Simulation summary

We ran DFT (PBEsol) on Au6In2Ge (space group C2/m) and found that its mean atomic volume is 18.4 Å3/atom.
When Bi2Se2Te (space group R3m) is calculated with PBE0, the calculated minimum vertical band gap is 1.332 eV. Experimentally, Bi2Se2Te (alloy, R-3m) has a band gap of 0.25 eV (ARPES at 10-80 K).
When Hf2CoSi2 (space group C2/m) (+1.5% isotropic strain within the (001) plane) is calculated with SevenNet-0 (machine-learned potential), the mean atomic volume is 15.8 Å3/atom.
We ran vdW-DF3-opt2 on V9Nb2 (space group C2/m) (at 3 GPa) and found that its electronic DOS in a window of about ±0.4 eV centered on the Fermi energy is 1.580 states/eV per atom.
We ran r2SCAN+D3(BJ) on C5H5FIN (space group P21/m) (remark: doubtful) and found that its hole effective mass mh* harmonically averaged over directions is 2.282 m0.
When SrPbZrVO6 (space group F-43m) is calculated with vdW-DF-C09 (remark: doubtful: it includes the strain energy of another functional's geometry), the ΔHf is -2.93 eV/atom.
When Ru3Al2Si (space group Cmmm) (+1.5% isotropic strain within the (100) plane) is calculated with r2SCAN meta-GGA, the electronic DOS in a window of about ±0.2 eV centered on the Fermi energy is 0.569 states/eV per atom, the E(ε) − E(0) is 7.820 meV atom⁻¹ and the avg. in-plane stress (+ = tension) is 6.457 GPa.
When FeCo3Pd (space group P-1) (uniaxially strained by +1% along [010]) is calculated with MACE-MPA-0 (machine-learned potential), the E(ε) − E(0) is 0.693 meV atom⁻¹ and the stress along the uniaxial loading direction (positive for tension) is 1.833 GPa.
When C24H18NPS (space group P-1) (at 2 GPa) is calculated with HSE06+D3(BJ), the calculated band gap is 3.53 eV.
When Ga5AlP4Sb2 (space group Pmm2) is calculated with r2SCAN meta-GGA, the hole effective mass mh* harmonically averaged over directions is 0.243 m0.
We ran HSE06 hybrid DFT on ordered GeSe0.25Te0.75 (space group Cm) ([010], [001] shear strain component = +5.4%) and found that its calculated minimum vertical band gap is 0.666 eV, its E(ε) − E(0) is 12.50 meV atom⁻¹ and its shear stress component is 2.781 GPa.
We ran MEAM (force field) on CSi4 (space group Imm2) (+3% biaxial strain in the (001) plane) and found that its mean atomic volume is 16.7 Å3/atom.
When PbMoF6 (space group P312) (uniaxially strained by +1.5% along [0001]) is calculated with DFT (PBEsol), the net magnetic moment μ is 0.25 μ_B/atom.
When ordered ZnSe0.125Te0.875 (space group R3m) is calculated with HSE06 hybrid DFT, the calculated band gap is 1.71 eV.
When a nanosheet of ordered GaTe0.25Se0.25S0.5 (uniaxially strained by +0.75% along a shortest lattice vector) is calculated with DFT (PBEsol) (remark: doubtful), the ionisation energy is 5.66 eV.
When CaGa2Se2Te2 (space group Cccm) is calculated with HSE06 hybrid DFT (remark: without LO-TO splitting), the highest-frequency Γ mode without LO–TO splitting is 271 cm⁻¹.
We ran HSE06 hybrid DFT on BaEuCu2Se2F2 (space group P4mm) (+2% biaxial strain in the (001) plane) and found that its net magnetic moment μ is 0.88 μ_B/atom.
When Hg2CuTi-type Ti2FeGa (uniaxially strained by -1.2% along [111]) is calculated with TM, the electronic DOS in a window of about ±0.2 eV centered on the Fermi energy is 1.657 states/eV per atom, the mean Fermi speed is 1.491 10⁵ m/s, the E(ε) − E(0) is 1.315 meV atom⁻¹ and the stress along the uniaxial loading direction (positive for tension) is -2.367 GPa.
We ran HSEsol on ordered ZrMo1.5W0.5O8 (space group P1) (+1% isotropic strain within the (001) plane) and found that its calculated band gap is 4.35 eV.
We ran GAM on RuAg6Pd2 (space group Immm) and found that its spin polarisation of the electronic states near the Fermi level is -61.24 %.
When CSe2 (space group P4_2/mnm) (under an applied pressure of 6 GPa) is calculated with r2SCAN+rVV10 (remark: without LO-TO splitting), the highest-frequency Γ mode without LO–TO splitting is 1303 cm⁻¹.
When KNaLiNiO2 (space group I-4m2) is calculated with r2SCAN meta-GGA, the electronic DOS in a window of about ±0.2 eV centered on the Fermi energy is 0.790 states/eV per atom, the spin polarisation of the electronic states near the Fermi level is -100 % and the largest local spin magnetic moment μ_spin is 0.774 Bohr magnetons.
When LiNbRuGe (space group F-43m) (on the lattice of LiNbRuSi) is calculated with PET-OMat-S+D3(BJ) (machine-learned potential), the longitudinal wave velocity of the polycrystalline aggregate is 6.391 km/s, the polycrystalline transverse sound velocity is 3.418 km/s and the θD from elastic constants is 479.1 K.
When ordered In0.5Ga0.5Sb (space group R-3m) is calculated with r2SCAN meta-GGA, the ΔHf is 0.01 eV/atom.
When VHfS4 (space group I-4) (spins ferromagnetic) is calculated with HSE06 hybrid DFT, the largest local spin magnetic moment μ_spin is 1.032 Bohr magnetons.
We ran PET-OMat-S (machine-learned potential) on Co2NiGe3 (space group P4/mmm) (remark: without LO-TO splitting) and found that its highest-frequency Γ mode without LO–TO splitting is 198 cm⁻¹.
When hexagonal ZnS (+1.5% isotropic strain within the (11-20) plane) is calculated with Stillinger-Weber (force field) (remark: without LO-TO splitting), the highest-frequency Γ mode without LO–TO splitting is 468 cm⁻¹. In experiments on unstrained ZnS (F-43m), the highest zone-centre phonon is 277 cm⁻¹ (Raman scattering at room temperature).
We ran r2SCAN+rVV10 on Ca2Pd6Ga (space group C2/m) and found that its electronic DOS in a window of about ±0.2 eV centered on the Fermi energy is 0.330 states/eV per atom.
We ran OFR2 on BaRh2Sn (space group P6_3/mmc) (remark: doubtful: it includes the strain energy of another functional's geometry) and found that its ΔHf is -0.43 eV/atom.
We ran HSE06 hybrid DFT on Ga2Al2NP3 (space group P3m1) (under uniaxial strain of +3% in the [0001] direction, other dimensions fixed) and found that its calculated minimum vertical band gap is 0.657 eV, its E(ε) − E(0) is 9.337 meV atom⁻¹ and its stress along the uniaxial loading direction (positive for tension) is 6.532 GPa.
When MoSbF6 (space group P-3) is calculated with HSE06 hybrid DFT (remark: not the ground state), the largest local spin magnetic moment μ_spin is 2.618 Bohr magnetons.
We ran AM05 on ScAgSe2 (space group P-3m1) (+2.25% isotropic strain within the (10-10) plane) and found that its hole effective mass mh* harmonically averaged over directions is 0.257 m0, its E(ε) − E(0) is 7.012 meV atom⁻¹ and its avg. in-plane stress (+ = tension) is 2.288 GPa.